compound	space group	system	method	remark	result	observed
CaO	Pm-3m	-	r²SCAN	-	hole effective mass (harmonic mean over directions) 0.742 m_0	-
GaSc3N4	Imm2	-	LDA	-	effective mass of electrons 0.51 m_0	-
Sr2ZrSnO6	C2/m	-	SOGGA11	-	computed direct gap Eg,dir 4.274 eV	-
ordered Ge2.5Si0.5C2	Imm2	-	r2SCAN+rVV10	-	DOS near EF (about ±0.2 eV) 0.222 states/eV per atom	-
ordered SnZnSe0.5Te1.5	R-3m	-	PET-OMAD-S (machine-learned potential)	without LO-TO splitting	top zone-centre optical mode 144 1/cm	-
Ca3GeO	Imma	+1% uniaxial strain along [100]	HSE03	-	computed band-gap energy 0.5 eV	unstrained Ca3GeO (Imma): band gap 0.8 eV (powder, diffuse reflectance)
Ba8LaYSe10	P4	-	optPBE-vdW	doubtful: it includes the strain energy of another functional's geometry	formation enthalpy -2.1 eV/atom	-
Hf3Mn2Pd	P4/mmm	-	SCAN+rVV10	-	DOS near EF (about ±0.2 eV) 0.271 states/eV per atom	-
Si2C3	Imma	+2.4% biaxial strain in the (010) plane	GFN1-xTB (tight binding)	-	cell volume per atom 12 Å³ per atom	-
Ta4Ir	I4/m	-	r²SCAN	-	D_calc 17.79 g/cm³; mean nearest-neighbour (NN) spacing 2.798 Å; lattice constant a 7.174 Å; unit cell dimension c 3.322 Å; average Ir-site bond length (8 nearest neighbors) 2.798 Å	-
MgAu2SiS2TeSe	Cc	-	LDA	-	DOS near EF (about ±0.4 eV) 0.289 states/eV per atom	-
TiNb2Ru4Al	R-3m	R-3m order with 50% unlike pairs	HSE	doubtful: it includes the strain energy of another functional's geometry	formation enthalpy -0.8 eV/atom	-